DFT results

Crystal, Space group, System, experiment, Method, Remark, Result
NaCo3Se3, P63/m, -, -, r2SCAN meta-GGA, -, volume 18.5 Å³ per atom
orthorhombic Ta8Nb4N12H, No. 38, spin-paired calculation, -, r2SCAN meta-GGA, -, volume 10.3 Å³ per atom
tetragonal LaMg2TaO6, No. 86, -, -, r2SCAN meta-GGA, -, static dielectric constant 26.6
PtGe15O32, C2, -, -, r2SCANh, -, theoretical band gap 3.40 eV
rhombohedral Na2Hf5N6, No. 166, -, -, HSE06 hybrid DFT, -, theoretical band gap 0.00 eV
tetragonal Ag3TaS4, No. 121, -, -, r2SCAN meta-GGA, -, formation energy -0.56 eV per atom
trigonal Al38VN39, No. 157, (0001) surface plane, -, r2SCAN meta-GGA, -, surface energy 2.22 J/m²
monoclinic EuMg3(BF4)8, No. 12, -, -, HSE06 hybrid DFT, -, theoretical band gap 4.40 eV
orthorhombic GdSBr, No. 59, -, -, r2SCAN+rVV10, -, formation energy -2.25 eV per atom
MgCdBe2S4, I-4, P on S's site, -, "the study of a defect (r2SCAN, along one configuration coordinate)", -, room-temperature width of the acceptor's emission band 0.41 eV; defect's Huang-Rhys factor 10.1
orthorhombic Mg2PtO4, No. 74, -, -, HSE06 hybrid DFT, -, theoretical band gap 2.90 eV
rhombohedral Zr2Nb2C3As, No. 166, -, -, r2SCAN meta-GGA, -, shear modulus 150 GPa; Young's modulus 369 GPa
CsGaSe3, P21/c, -, "optical gap = 2.17 eV (at an unstated temperature, by diffuse reflectance, on a powder)", HSE06 hybrid DFT, -, theoretical least direct gap 2.80 eV
rhombohedral Ca2Mg7NiTe9, No. 160, -, -, r2SCAN+rVV10, -, net magnetic moment 0.00 μB per atom
triclinic TlHf9TaO21, No. 2, -, -, HSE06 hybrid DFT, -, theoretical band gap 3.42 eV
monoclinic Ti5SbSe3, No. 8, -, -, r2SCAN+D3, -, net magnetic moment 0.00 μB per atom
monoclinic Pt2AsP3, No. 6, -, -, r2SCAN+rVV10, -, formation energy -0.68 eV per atom
monoclinic LiSr3AlSb2Se2, No. 10, "V_Se^{0} defect, Se-rich", -, r2SCANh, -, formation energy 5.24 eV
monoclinic NbV3O10, No. 4, compare: mixture, -, PBEsol against the same mixture relaxed again, -, energy in PBEsol above the mixture of its competing phases 16 meV per atom
Gd2Bi4O9, I4/m, -, -, r2SCAN meta-GGA, -, shear modulus 26 GPa; Young's modulus 66 GPa
trigonal SrPb5Be24Hf6O42, No. 157, -, -, r2SCAN meta-GGA, -, shear modulus 114 GPa; Young's modulus 288 GPa
orthorhombic GaTh2Hf3N3, No. 63, (130) surface plane, -, r2SCAN meta-GGA, -, work function 3.06 eV
tetragonal La2WO6, No. 142, (116) surface plane, -, r2SCAN meta-GGA, -, surface energy 0.63 J/m²
triclinic Ca16La7AlSb8O48, No. 1, -, -, r2SCANh, -, net magnetic moment 0.00 μB per atom
cubic MnV2O4, No. 227, -, -, r2SCAN meta-GGA, -, bulk modulus 177 GPa
Cs2TeO4, Pnma, (112) surface, -, r2SCAN+rVV10, -, surface energy 0.36 J/m²
Ru2Al3, I4/mmm, -, -, r2SCAN meta-GGA, -, bulk modulus 195 GPa
Cs3Pt6Sn2Ge4, Fmmm, -, -, r2SCAN meta-GGA, -, volume 27.9 Å³ per atom
Hf3Sn2S8, Pbam, -, -, r2SCAN+rVV10, -, density 5.34 g/cm³; energy above competing phases 30 meV/atom; cohesive energy 5.36 eV/atom
orthorhombic Li6Ba8Mg2NF23, No. 44, (011) surface plane, -, r2SCAN meta-GGA, from the mean of two faces 0.5 eV apart, semilocal ionisation energy 2.48 eV; semilocal electron affinity -0.10 eV
orthorhombic Ca8As2S5, No. 36, -, -, r2SCANh, -, formation energy -2.09 eV per atom
orthorhombic Ba2SnTe4, No. 55, -, -, r2SCAN+rVV10, -, density 5.57 g/cm³; cohesive energy 3.77 eV/atom; states at Fermi level 0.123 per eV per atom